PBE0 gives Ta2VNbO10 in Amm2 (at 10 GPa) a computed energy band gap of 4.12 eV.
GGA-PBE gives Au<sub>4</sub>Zr in No. 62 (+1.12% [100]/[010] shear strain) a computed energy band gap of 0.00 eV.
HSE06+D3(BJ) gives HfZrTi2O8 in Pm (-0.75% uniaxial strain along [010]) a computed energy band gap of 4.49 eV.
GW (G0W0 from PBE) gives Mg<sub>2</sub>PI in No. 160 a computed energy band gap of 2.19 eV.
GGA-PBE predicts that ZrOSe in No. 119 (with the lattice vectors of ZrOS) has a computed energy band gap of 0.00 eV.
PBE+D3(BJ) predicts that ZnMg<sub>2</sub>Cl<sub>6</sub> in No. 12 has a computed energy band gap of 4.65 eV.
LAK predicts that CrMoN2 in R-3m (remark: not the ground state) has a computed energy band gap of 0.00 eV.
r²SCAN predicts that GaSc<sub>3</sub>Y<sub>2</sub>N<sub>6</sub> in No. 156 has a computed energy band gap of 0.65 eV.
HSEsol predicts that Be<sub>3</sub>Cd<sub>3</sub>SSe<sub>5</sub> in No. 156 has a computed energy band gap of 1.76 eV.
GW (G0W0 from PBEsol) predicts that KLaTiO4 in I4mm has a computed energy band gap of 3.87 eV. In experiments on KLaTiO4 (P4/nmm), the band gap is 4.09 eV (powder).
LDA gives AgSbNb<sub>2</sub>O<sub>7</sub> in No. 119 (P = 2.5 GPa) a computed energy band gap of 0.54 eV.
HSEsol predicts that a sheet of CAsH6F has a computed energy band gap of 5.46 eV.
WC predicts that Nb2Re2S3Se5 in P3m1 has a computed energy band gap of 0.00 eV.
GGA-PBE gives In<sub>4</sub>SbAs<sub>2</sub>P in No. 111 (biaxial ε<sub>∥</sub> = -1%, (110) plane) a computed energy band gap of 0.00 eV.
GW (G0W0 from PBE) predicts that AlGaInN<sub>3</sub> in No. 156 (biaxial ε<sub>∥</sub> = +2.25%, (0001) plane) has a computed energy band gap of 1.41 eV.
PBE+D3(BJ) predicts that AlGaSb<sub>2</sub> in No. 160 has a computed energy band gap of 0.15 eV.
PBE0@PBE gives ZnMgO<sub>2</sub> in No. 15 a computed energy band gap of 4.54 eV. Experiment gives ZnMgO2 (alloy, P63mc) a band gap of 4.5 eV (film).
GW (G0W0 from PBEsol) gives AlRbO<sub>2</sub> in No. 227 a computed energy band gap of 5.80 eV.
GGA-PBEsol predicts that MgCd2ZnTe4 in Cm (+4.5% shear strain between [100] and [010]) has a computed energy band gap of 1.02 eV.
GGA-PBE gives In<sub>2</sub>AgRbBr<sub>8</sub> in No. 2 a computed energy band gap of 0.83 eV.
PBE0@PBE predicts that Sn<sub>2</sub>ZnCdO<sub>6</sub> in No. 146 (+4.5% [11-20]/[0001] shear strain) has a computed energy band gap of 3.38 eV.
LDA predicts that hexagonal MoTe<sub>2</sub> (under biaxial strain of +2% in the (0001) plane, other dimensions fixed) has a computed energy band gap of 0.61 eV. When unstrained MoTe2 (2H (alpha), P63/mmc) is measured, the band gap is 0.96 eV (77 K, scanning tunneling spectroscopy).
RPBE predicts that Cd<sub>4</sub>ZrCaSb<sub>4</sub> in No. 10 has a computed energy band gap of 0.00 eV.
PBE+D3(BJ) gives In<sub>4</sub>Se<sub>3</sub>S in No. 156 a computed energy band gap of 0.39 eV.